DFT results

Compound	Symmetry	System	Theory	Remark	Result	measured
tetragonal NaLaVO4	P4/nmm	-2.25% axial strain in the [001] direction	r²SCAN	not the ground state	cell length a 3.797 angstrom; lattice parameter c 12.36 angstrom; density 5.158 g/cc; average nearest-neighbor distance ⟨d_NN⟩ 2.032 angstrom; shortest center-to-vertex distance in the O coordination polyhedron 1.664 angstrom; distance from oxygen to the furthest atom in its first coordination sphere 2.837 angstrom	-
orthorhombic RuIrO4	Cmmm	-	r²SCAN	-	cell length a 6.335 angstrom; b lattice parameter 6.341 angstrom; lattice parameter c 3.137 angstrom; density 9.417 g/cc; average nearest-neighbor distance ⟨d_NN⟩ 1.948 angstrom; average distance from Ru to its 6 nearest neighbors 1.971 angstrom	-
TiNbC2	R3m	-	r²SCAN	-	cell length a 3.075 angstrom; lattice parameter c 16.04 angstrom; density 6.249 g/cc; average nearest-neighbor distance ⟨d_NN⟩ 2.190 angstrom	-
monoclinic Sn3Ge3S2Se2Te2	Cm	-	PBEsol	-	cell length a 21.21 angstrom; b lattice parameter 4.104 angstrom; lattice parameter c 7.320 angstrom; density 5.814 g/cc; average nearest-neighbor distance ⟨d_NN⟩ 2.705 angstrom; β angle of the conventional unit cell 109.5 °	-
LaInO3	P63/mmc	-	HSE06	-	cell length a 3.825 angstrom; lattice parameter c 12.32 angstrom; density 6.421 g/cc; average nearest-neighbor distance ⟨d_NN⟩ 2.169 angstrom	-
hexagonal LaGaGe	P6/mmm	-	r²SCAN	-	cell length a 4.335 angstrom; lattice parameter c 8.726 angstrom; density 6.576 g/cc; average nearest-neighbor distance ⟨d_NN⟩ 2.763 angstrom	-
ScNi2Zn	Immm	-	r²SCAN	-	cell length a 4.225 angstrom; b lattice parameter 4.226 angstrom; lattice parameter c 5.986 angstrom; density 7.076 g/cc; average nearest-neighbor distance ⟨d_NN⟩ 2.589 angstrom; average distance from Zn to its 8 nearest neighbors 2.589 angstrom	-
NaLiSrSiO4	I-4	-2% biaxial strain in the (001) plane	r²SCAN	-	cell length a 5.241 angstrom; lattice parameter c 6.858 angstrom; density 3.696 g/cc; average nearest-neighbor distance ⟨d_NN⟩ 1.862 angstrom; shortest center-to-vertex distance in the Si coordination polyhedron 1.640 angstrom; distance from silicon to the furthest atom in its first coordination sphere 1.640 angstrom	-
monoclinic Ba2HgO2Cl2	C2/m	-	r²SCAN	doubtful: two programs disagree under PBEsol	cell length a 11.99 angstrom	-
wurtzite ZnTe	P63mc	-	r²SCAN	-	cell length a 4.312 angstrom; lattice parameter c 7.101 angstrom; density 5.605 g/cc; average nearest-neighbor distance ⟨d_NN⟩ 2.647 angstrom; average distance from Zn to its 4 nearest neighbors 2.648 angstrom	a = 4.31, c = 7.09 Å (hexagonal high-temperature form, high-temperature form, above 430 C); ZnTe (zincblende, F-43m): density = 5.639 g/cm³
ilmenite CdSnO3	-	-	r²SCAN	-	cell length a 5.490 angstrom; lattice parameter c 15.06 angstrom; density 7.071 g/cc; average nearest-neighbor distance ⟨d_NN⟩ 2.092 angstrom	a = 5.453, c = 14.96 Å; CdSnO3 (perovskite type, Pnma): density = 7.615 g/cm³ (X-ray cell volume)
trigonal RbGeO6I	P312	-	r²SCAN	-	cell length a 5.035 angstrom; lattice parameter c 6.430 angstrom; density 4.482 g/cc; average nearest-neighbor distance ⟨d_NN⟩ 2.004 angstrom	-
orthorhombic K2ZnTe2	Ibam	-	HSE06	-	cell length a 7.342 angstrom; b lattice parameter 14.12 angstrom; lattice parameter c 6.988 angstrom; density 3.658 g/cc; average nearest-neighbor distance ⟨d_NN⟩ 3.036 angstrom	-
orthorhombic V2MoTi	Immm	-	r²SCAN	-	cell length a 4.358 angstrom; b lattice parameter 4.353 angstrom; lattice parameter c 6.156 angstrom; density 6.989 g/cc; average nearest-neighbor distance ⟨d_NN⟩ 2.665 angstrom; average distance from Ti to its 8 nearest neighbors 2.666 angstrom	-
trigonal AgSnGaF6	P3	ε_biax = +3% in the (0001) plane	r²SCAN	-	cell length a 5.760 angstrom; density 5.334 g/cc; shortest center-to-vertex distance in the Ag coordination polyhedron 2.504 angstrom; ε_⊥ (normal to the (0001) plane) -2.315 %	-
I-Cu2WS4	-	-	r²SCAN+rVV10	-	cell length a 5.393 angstrom; lattice parameter c 10.12 angstrom; density 4.956 g/cc; average nearest-neighbor distance ⟨d_NN⟩ 2.253 angstrom; average distance from Cu to its 4 nearest neighbors 2.303 angstrom	a = 5.444, c = 10.069 Å (powder XRD)
hexagonal YScPt4Al2	P-6m2	-	r²SCAN	-	cell length a 4.274 angstrom; lattice parameter c 9.005 angstrom; density 11.29 g/cc; average nearest-neighbor distance ⟨d_NN⟩ 2.657 angstrom	-
tetragonal perovskite SrRuO3	I4/mcm	-2% axial strain in the [001] direction	r²SCAN	-	cell length a 5.550 angstrom; lattice parameter c 7.817 angstrom; density 6.529 g/cc; average nearest-neighbor distance ⟨d_NN⟩ 2.088 angstrom; shortest center-to-vertex distance in the O coordination polyhedron 1.954 angstrom; distance from oxygen to the furthest atom in its first coordination sphere 1.988 angstrom	unstrained SrRuO3 (orthorhombic, Pnma): density = 6.484 g/cm³
tetragonal BaCaNi2Si2	P4mm	-	PBEsol	-	cell length a 3.978 angstrom; lattice parameter c 8.335 angstrom; density 4.419 g/cc; average nearest-neighbor distance ⟨d_NN⟩ 2.568 angstrom	-
orthorhombic HfRhNiCu	Pmmm	ε_biax = +0.8% in the (001) plane	r²SCAN	-	cell length a 3.625 angstrom; b lattice parameter 3.917 angstrom; lattice parameter c 3.920 angstrom; density 12.04 g/cc; average nearest-neighbor distance ⟨d_NN⟩ 2.669 angstrom; shortest center-to-vertex distance in the Cu coordination polyhedron 2.669 angstrom	-
tetragonal AgCr2BiF8	I422	-	HSE06	-	cell length a 5.665 angstrom; lattice parameter c 10.74 angstrom; density 5.522 g/cc; average nearest-neighbor distance ⟨d_NN⟩ 2.056 angstrom	-
tetragonal ordered Mg0.2Cd0.8O	I-4	-2.25% axial strain in the [001] direction	HSE06	-	cell length a 7.916 angstrom; lattice parameter c 4.867 angstrom; density 6.032 g/cc; average nearest-neighbor distance ⟨d_NN⟩ 2.083 angstrom; shortest center-to-vertex distance in the Cd coordination polyhedron 2.190 angstrom; distance from cadmium to the furthest atom in its first coordination sphere 2.200 angstrom	-
orthorhombic S	Cmme	P = 1.5 GPa	HSE06+D3	-	cell length a 3.802 angstrom; b lattice parameter 9.536 angstrom; lattice parameter c 5.029 angstrom; density 2.336 g/cc; average nearest-neighbor distance ⟨d_NN⟩ 1.858 angstrom; shortest center-to-vertex distance in the S coordination polyhedron 1.858 angstrom	S (S8 molecular solid, Fddd) at ambient pressure: density = 2.07 g/cm³ (298 K)
orthorhombic Sc2Ni2Zn	Immm	-	r²SCAN	-	cell length a 4.077 angstrom; b lattice parameter 5.141 angstrom; lattice parameter c 7.466 angstrom; density 5.787 g/cc; average nearest-neighbor distance ⟨d_NN⟩ 2.479 angstrom	-